LiAu3 in Pm-3m by DFT-r2SCAN → lattice constant a 4.024 Å [measured: a = 3.973 Å (diffraction)]
a shorted capacitor of tetragonal (P4mm) PbTiO3 (001) between SrO-ended SrRuO3(001) electrodes, 25 cation planes thick, ending in TiO2, cubic perovskite SrRuO3 strained to fit the film, abrupt single-domain model, planes counted from the interface that the polarization points away from by r2SCAN+rVV10 (remark: not checked against measurements) → mean cation Bader charge in cation plane 7 2.31 e, mean cation Bader charge in cation plane 8 1.44 e, mean cation Bader charge in cation plane 9 2.31 e, mean cation Bader charge in cation plane 10 1.44 e, mean cation Bader charge in cation plane 11 2.31 e, mean cation Bader charge in cation plane 12 1.44 e